When CoPtF$_6$ (R$\bar{3}$) (under biaxial strain of +1.6% in the (10$\bar{1}$0) plane, other dimensions fixed) is calculated with HSE06, the maximum atom-resolved spin moment is 2.743 Bohr magnetons, the energy relative to the unstrained structure is 1.989 meV atom⁻¹ and the ⟨σ$_∥$⟩ (tension positive) is 1.489 GPa.
We ran DD-PBE0 on nickel monoxide (R$\bar{3}$m) (-1.5% axial strain in the [11$\bar{2}$0] direction) and found that its maximum atom-resolved spin moment is 1.420 Bohr magnetons. Experiment gives unstrained NiO (NaCl type, rhombohedrally distorted, R-3m) an ordered moment of 1.8 μB (for Ni).
We ran mTASK on InMnGaF$_6$ (P312) ((0001) biaxial strain, ε = +3%) and found that its maximum atom-resolved spin moment is 4.750 Bohr magnetons.
We ran PBEsol+U on MgVO$_2$ (C2/m) (+2% [100] uniaxial strain, lateral dimensions fixed) and found that its maximum atom-resolved spin moment is 2.631 Bohr magnetons.
We ran LDA+U on iron(III) antimonate (Cmmm) and found that its maximum atom-resolved spin moment is 4.297 Bohr magnetons.
We ran vdW-DF2 on PbRuTeO$_6$ (P312) (at p = 10 GPa) and found that its maximum atom-resolved spin moment is 1.379 Bohr magnetons.
We ran HSE06 on Sr$_2$FeO$_2$F$_2$ (I4/mmm) and found that its maximum atom-resolved spin moment is 3.570 Bohr magnetons.
We ran vdW-DF-C09 on triclinic RuLaBa$_2$O$_6$ (P$\bar{1}$) ((100)-plane biaxial strain: +1%, cell clamped out of plane) (remark: not the ground state) and found that its maximum atom-resolved spin moment is 1.872 Bohr magnetons. Experimentally, unstrained RuLaBa2O6 (P-1) has an ordered moment of 1.96 μB (powder, for Ru, neutron diffraction).
We ran PBEsol on dicesium plutonium hexachloride (P$\bar{3}$m1) ((11$\bar{2}$0) biaxial strain, ε = +0.8%) and found that its maximum atom-resolved spin moment is 3.954 Bohr magnetons, its energy relative to the unstrained structure is 0.305 meV atom⁻¹ and its ⟨σ$_∥$⟩ (tension positive) is 0.188 GPa.
When NaTbO$_2$ (I4$_1$/amd) ((001) biaxial strain, ε = -1%) is calculated with LDA (VWN), the maximum atom-resolved spin moment is 5.887 Bohr magnetons.
When MgNiO2 (Pmmm) (-1.5% uniaxial strain along [001]) is calculated with AM05, the maximum atom-resolved spin moment is 1.169 Bohr magnetons, the energy relative to the unstrained structure is 2.251 meV atom⁻¹ and the σ (uniaxial, tension positive) is -5.106 GPa.
When K$_2$MoF$_5$ (P4/mmm) is calculated with PBEsol (remark: not the ground state; doubtful: two programs disagree under PBEsol), the maximum atom-resolved spin moment is 1.850 Bohr magnetons.
We ran PBEsol+SOC on Tl$_2$VF$_6$ (Fm$\bar{3}$m) (+1.6% [111] uniaxial strain, lateral dimensions fixed) and found that its maximum atom-resolved spin moment is 0.961 Bohr magnetons and its maximum absolute local orbital moment is 0.069 Bohr magnetons.
When OsTlCl6 (R-3m) is calculated with MVS, the maximum atom-resolved spin moment is 2.035 Bohr magnetons.
We ran PBEsol on CrO2 (Fm-3m) (on the lattice of WO2) and found that its maximum atom-resolved spin moment is 2.314 Bohr magnetons.
When Li$_2$MnSnSe$_4$ (I$\bar{4}$) ((001) biaxial strain, ε = -3%) is calculated with BLYP, the maximum atom-resolved spin moment is 4.186 Bohr magnetons.
When Ni3SeO5 (R3) is calculated with HSE06 (remark: doubtful: the run may have ended in a false, metastable or unconverged electronic or spin state), the maximum atom-resolved spin moment is 0.567 Bohr magnetons.
When nickel(II) tungstate (P2/c) ((010) biaxial strain, ε = +0.75%) is calculated with LDA+U (remark: not the ground state), the maximum atom-resolved spin moment is 1.776 Bohr magnetons. Measurements on unstrained NiWO4 (P2/c) find an ordered moment of 2.25 μB (single crystal, for Ni, single-crystal neutron diffraction).
We ran rSCAN on MgVO$_3$ (Cmcm) (-3% [001] uniaxial strain, lateral dimensions fixed) and found that its maximum atom-resolved spin moment is 1.007 Bohr magnetons.
We ran AM05+U on manganese(II) telluride (Cmc2$_1$) and found that its maximum atom-resolved spin moment is 4.452 Bohr magnetons. Experimentally, MnTe (NiAs type, P63/mmc) has an ordered moment of 5 μB (for Mn).
When KCoO2 (P4/nmm) (+1% biaxial strain in the (001) plane) is calculated with PBEsol (remark: not the ground state), the maximum atom-resolved spin moment is 2.664 Bohr magnetons, the energy relative to the unstrained structure is 1.579 meV atom⁻¹ and the ⟨σ$_∥$⟩ (tension positive) is 1.774 GPa.
We ran optB88-vdW on V$_2$Se$_2$BrCl (Pm) and found that its maximum atom-resolved spin moment is 1.944 Bohr magnetons.
When MoCoMn$_{2}$O$_{6}$ (R3) is calculated with HSE06 (remark: doubtful), the maximum atom-resolved spin moment is 2.595 Bohr magnetons.
We ran LDA on NaLi$_2$MoF$_6$ (R$\bar{3}$) (+3% axial strain in the [0001] direction) and found that its maximum atom-resolved spin moment is 2.506 Bohr magnetons.